DFT results

## TaNbO5 [Pmc21], +1.5% biaxial strain in the (010) plane
HSE06@PBE results
calculated smallest direct gap: 4.560 eV

## Ga2AlAs3 [Imm2], +1% biaxial strain in the (001) plane
GFN1-xTB (tight binding) results
energy relative to the unstrained cell: 1.162 meV/atom
mean in-plane stress, positive in tension: 0.780 GPa

## LaIr3 [R-3m], under 12 GPa
DFT-LDA results
volume: 17 Å³ per atom

## VMoCSi [P3m1]
DFT-LDA results
volume: 11 Å³ per atom

## Hf2GeSiO8 [I-4]
DFT (PBE) results
volume: 10 Å³ per atom

## iron(III) chloride, two-dimensional structure
HSE06 hybrid DFT results
remark: not the ground state
calculated band gap: 2.9 eV

## ZnSnCl6 [R-3]
MACE-MPA-0 (machine-learned potential) results
elastic constant C44: 13.59 GPa
Poisson's ratio (Hill average): 0.226
longitudinal speed of sound in a polycrystal: 3.315 km/s
transverse speed of sound in a polycrystal: 1.973 km/s
elastic Debye temperature: 221.8 K

## HfZn2 [Fd-3m], lattice fixed to that of HfCo2
DFT (PBE) results
calculated band gap: 0.0 eV
measured: unstrained HfZn2 (cubic Laves, MgCu2 type, Fd-3m): band gap 0 eV (a metal, no gap)

## MoSnS4 [Cmmm]
DFT (PBE) results
density of states within about 0.2 eV of the Fermi level: 0.569 states/eV per atom

## La2CoNi [R3m]
WC results
density of states within about 0.2 eV of the Fermi level: 1.198 states/eV per atom

## MoCoZn2 [P4/mmm], applied [001]–[110] shear of +6.75%
DFT (PBE) results
density of states within about 0.2 eV of the Fermi level: 1.098 states/eV per atom
mean Fermi velocity: 2.577 10⁵ m/s
spin polarisation near the Fermi level: -56.59 %
largest spin moment on one atom: 1.581 μB
energy relative to the unstrained cell: 18.25 meV/atom
shear stress: 6.386 GPa

## GeScSbTe4 [R3m], (0001)-plane biaxial strain: +1.6%
rev-vdW-DF2 results
lattice constant a: 4.253 Å
lattice constant c: 40.82 Å
density: 5.840 g/cm³
mean distance to the nearest neighbour: 2.928 Å
shortest distance from Te to its first shell of neighbours: 2.854 Å
longest distance from Te to its first shell of neighbours: 3.313 Å

## W2MoO9 [Cmmm], +1.5% uniaxial strain along [010]
DFT (PBE) results
calculated smallest direct gap: 0.978 eV

## wurtzite InP [P63mc], -3% biaxial strain in the (11-20) plane, other dimensions held
mBJ results
hole mass (harmonic mean over directions): 0.335 m_e
measured: InP (P63mc): hole mass 0.25 m_e (nanostructure, in the basal plane, magneto-photoluminescence up to 29 T)

## manganese chromite [I41md]
PET-OMat-S (machine-learned potential) results
remark: doubtful
bulk modulus: 163 GPa
measured: MnCr2O4 (Fd-3m): bulk modulus 212 GPa (powder, 300 K, synchrotron XRD in helium-loaded diamond-anvil cell)

## NaSr2OsS6 [Fm-3m]
optB86b-vdW results
density of states within about 0.2 eV of the Fermi level: 0.897 states/eV per atom